First-principles data

EuLaPt2Zn2 in P-3m1
functional: MACE-MPA-0 (machine-learned potential)
remark: without LO-TO splitting
maximum zone-center phonon frequency (no LO-TO splitting): 175 cm⁻¹

orthorhombic Co1 I1 Te1 in Pmmn, no. 59
functional: rVV10
remark: without LO-TO splitting
maximum zone-center phonon frequency (no LO-TO splitting): 231 cm⁻¹

rhombohedral perovskite lanthanum gallate
functional: r2SCAN+D3(BJ)
remark: without LO-TO splitting
maximum zone-center phonon frequency (no LO-TO splitting): 731 cm⁻¹

cubic Au1 Li3 in Pm-3m, no. 221
functional: MACE-MPA-0 (machine-learned potential)
remark: without LO-TO splitting
maximum zone-center phonon frequency (no LO-TO splitting): 373 cm⁻¹

Al4PAs3 in Pmm2
functional: AM05
remark: without LO-TO splitting
maximum zone-center phonon frequency (no LO-TO splitting): 411 cm⁻¹

orthorhombic Cu1 Pt2 Ta1 in Pmmm, no. 47
functional: PBEsol
remark: without LO-TO splitting
maximum zone-center phonon frequency (no LO-TO splitting): 194 cm⁻¹

cubic Mg1 O4 Ti2 in Fd-3m, no. 227
functional: PET-MAD-S 1.6 (machine-learned potential)
remark: without LO-TO splitting
maximum zone-center phonon frequency (no LO-TO splitting): 615 cm⁻¹

tetragonal Li3 O4 Re1 in I-42m, no. 121
functional: PBEsol
remark: without LO-TO splitting
maximum zone-center phonon frequency (no LO-TO splitting): 838 cm⁻¹

tetragonal Ba1 Co1 Ni1 P2 in I-4m2, no. 119
functional: HSE06
remark: without LO-TO splitting
maximum zone-center phonon frequency (no LO-TO splitting): 337 cm⁻¹

monoclinic Pt1 Rh1 Ru2 in P2/m, no. 10
functional: SevenNet-l3i5 (machine-learned potential)
remark: without LO-TO splitting
maximum zone-center phonon frequency (no LO-TO splitting): 205 cm⁻¹

orthorhombic Cd1 Mg1 Se2 Te4 Zn4 in C222, no. 21, [100], [010] shear strain component = +3.6%
functional: PBEsol
remark: without LO-TO splitting
maximum zone-center phonon frequency (no LO-TO splitting): 286 cm⁻¹

cubic Au3 Ru1 in Pm-3m, no. 221, same cell size and shape as RuPt3
functional: LDA
remark: without LO-TO splitting
maximum zone-center phonon frequency (no LO-TO splitting): 231 cm⁻¹

tetragonal Au1 Cu1 In4 Sc6 in I4/mmm, no. 139, -3% biaxial strain parallel to (001)
functional: PBEsol
remark: without LO-TO splitting
maximum zone-center phonon frequency (no LO-TO splitting): 257 cm⁻¹

rhombohedral B1 Ga1 Ta2 in R3m, no. 160, same cell size and shape as Ta2GaC
functional: PET-OMAD-S (machine-learned potential)
remark: without LO-TO splitting
maximum zone-center phonon frequency (no LO-TO splitting): 737 cm⁻¹

hexagonal Ag1 Si1 Sr1 in P63/mmc, no. 194
functional: optPBE-vdW
remark: without LO-TO splitting
maximum zone-center phonon frequency (no LO-TO splitting): 264 cm⁻¹

rock-salt indium(III) arsenide in Fm-3m, no. 225, -4.5% strain applied along the [110] axis
functional: HISS
remark: without LO-TO splitting
maximum zone-center phonon frequency (no LO-TO splitting): 126 cm⁻¹
measured: unstrained InAs (zinc blende, F-43m): highest zone-centre phonon = 218.7 cm⁻¹ (300 K, micro-Raman backscattering)

cubic Co1 Ru1 Sc2 in Fm-3m, no. 225
functional: PET-OMAD-S (machine-learned potential)
remark: without LO-TO splitting
maximum zone-center phonon frequency (no LO-TO splitting): 268 cm⁻¹

orthorhombic Mo1 S4 V1 in Amm2, no. 38, same cell size and shape as WMoS4
functional: r2SCAN+D3(BJ)
remark: without LO-TO splitting
maximum zone-center phonon frequency (no LO-TO splitting): 431 cm⁻¹

rhombohedral yttrium orthoaluminate (YAlO3) in R-3c, no. 167
functional: PBEsol
remark: without LO-TO splitting
maximum zone-center phonon frequency (no LO-TO splitting): 760 cm⁻¹

monoclinic Ge1 Li2 Pb1 S3 Se1 in Cm, no. 8, -2% biaxial strain parallel to (010)
functional: PBEsol
remark: without LO-TO splitting
maximum zone-center phonon frequency (no LO-TO splitting): 404 cm⁻¹

rhombohedral Al4 As2 P1 Sb1 in R3m, no. 160, +1% strain applied along the [0001] axis
functional: PBEsol
remark: without LO-TO splitting
maximum zone-center phonon frequency (no LO-TO splitting): 417 cm⁻¹

monoclinic O4 Sb1 Y1 in P21/c, no. 14
functional: r2SCAN+D3(BJ)
remark: without LO-TO splitting
maximum zone-center phonon frequency (no LO-TO splitting): 765 cm⁻¹

L12 Pt3Ag in Pm-3m, +1.6% uniaxial strain along [001], other dimensions held
functional: PBEsol
remark: without LO-TO splitting
maximum zone-center phonon frequency (no LO-TO splitting): 199 cm⁻¹

hexagonal iron germanide, biaxially strained by +3% in the (10-10) plane, cell otherwise fixed
functional: MACE-MPA-0 (machine-learned potential)
remark: without LO-TO splitting
maximum zone-center phonon frequency (no LO-TO splitting): 281 cm⁻¹
measured: unstrained FeGe (cubic B20, P213): highest zone-centre phonon = 290 cm⁻¹ (single crystal, far-infrared reflectivity)

monoclinic Ba1 Bi2 O4 in C2/m, no. 12, 1.5 GPa
functional: rVV10
remark: without LO-TO splitting
maximum zone-center phonon frequency (no LO-TO splitting): 615 cm⁻¹

ilmenite-type magnesium metagermanate in R-3, no. 148, -1.5% biaxial strain parallel to (10-10)
functional: r2SCAN
remark: without LO-TO splitting
maximum zone-center phonon frequency (no LO-TO splitting): 737 cm⁻¹
measured: unstrained MgGeO3 (R-3): highest zone-centre phonon = 719 cm⁻¹ (powder, 293 K, Raman spectroscopy)

Gd2MnFe2 in Immm, at 7.5 GPa
functional: PET-OMat-S (machine-learned potential)
remark: without LO-TO splitting
maximum zone-center phonon frequency (no LO-TO splitting): 237 cm⁻¹

tetragonal Bi1 Hf2 Nb1 in P4/mmm, no. 123
functional: HISS
remark: without LO-TO splitting
maximum zone-center phonon frequency (no LO-TO splitting): 207 cm⁻¹

KLiPdCl6 in P312
functional: r2SCAN+D3(BJ)
remark: without LO-TO splitting
maximum zone-center phonon frequency (no LO-TO splitting): 350 cm⁻¹

orthorhombic Mo1 S4 Zr1 in Pmmn, no. 59
functional: r2SCAN+D3(BJ)
remark: without LO-TO splitting
maximum zone-center phonon frequency (no LO-TO splitting): 395 cm⁻¹

triclinic Ge1 I4 Si3 Te4 in P1, no. 1, biaxially strained by -2.25% in the (010) plane, cell otherwise fixed
functional: rVV10
remark: without LO-TO splitting
maximum zone-center phonon frequency (no LO-TO splitting): 459 cm⁻¹

rhombohedral Al1 Ga1 N2 in R-3m, no. 166, 4.5 GPa
functional: r2SCAN
remark: without LO-TO splitting
maximum zone-center phonon frequency (no LO-TO splitting): 732 cm⁻¹